Simulation summary

In2SeS (R3m)
functional: PBE+D3(BJ)
bulk modulus: 29 GPa

Sc2LuAlO6 (R3, no. 146)
functional: PBE
bulk modulus: 177 GPa

In2GaPAs2 (Imm2)
functional: PET-OMat-S (machine-learned potential)
bulk modulus: 55 GPa

LuYAl2O6 (Imm2)
functional: PBE
bulk modulus: 186 GPa

Ni2AgCuSn4 (P2/m)
functional: SevenNet-l3i5 (machine-learned potential)
bulk modulus: 76 GPa

VNbC2 (P4/mmm, no. 123), using the ZrNbC2 cell parameters
functional: PET-OMAD-S (machine-learned potential)
bulk modulus: 150 GPa

Tl2Te5 (I4/m, no. 87)
functional: PBEsol
bulk modulus: 19 GPa

CsInS2 (I4/mcm, no. 140)
functional: PBEsol
bulk modulus: 24 GPa

InN (F-43m)
functional: PBE
bulk modulus: 121 GPa
observed: InN (wurtzite, P63mc): bulk modulus = 139 GPa (from measured elastic constants)

Hg4SeTe2S (P1, no. 1)
functional: PET-OMAD-S+D3(BJ) (machine-learned potential)
bulk modulus: 20 GPa

Mn2NiCo (Pmm2)
functional: MEAM (force field)
bulk modulus: 166 GPa

YScInN3 (Imm2, no. 44)
functional: MACE-MPA-0 (machine-learned potential)
bulk modulus: 172 GPa

Pt4Ge3Si3 (Pm, no. 6)
functional: SevenNet-0 (machine-learned potential)
bulk modulus: 107 GPa

YB6 (Pm-3m, no. 221)
functional: PBEsol
bulk modulus: 177 GPa
observed: bulk modulus = 165.9 GPa (cubic CaB6-type, 300 K, synchrotron X-ray diffraction in diamond anvil cell)

CsCdI3 (Pm-3m)
functional: SevenNet-0 (machine-learned potential)
bulk modulus: 20 GPa

AlN (F-43m, no. 216)
functional: r2SCAN
bulk modulus: 213 GPa
observed: AlN (P63mc): bulk modulus = 205 GPa

CdCo3O4 (Pm, no. 6)
functional: MACE-MPA-0 (machine-learned potential)
remark: not the ground state
bulk modulus: 135 GPa

Li2NbBiO6 (R3, no. 146)
functional: SevenNet-0 (machine-learned potential)
bulk modulus: 64 GPa

Ga4PAs2Sb (Cm, no. 8)
functional: PET-OMat-S (machine-learned potential)
bulk modulus: 57 GPa

CsLiO (P63/mmc)
functional: MACE-MPA-0 (machine-learned potential)
bulk modulus: 36 GPa

face-centered cubic Ru
functional: PBEsol
bulk modulus: 342 GPa
observed: Ru (P63/mmc): bulk modulus = 320.8 GPa (298 K, isothermal)

vacancy-ordered double perovskite Cs2PtCl6 (Fm-3m, no. 225)
functional: PBEsol
bulk modulus: 12 GPa

IrCoSi2 (P21, no. 4)
functional: PBE
bulk modulus: 236 GPa

ZrMoMn2Ru4 (R-3m, no. 166)
functional: PET-OMat-S (machine-learned potential)
bulk modulus: 209 GPa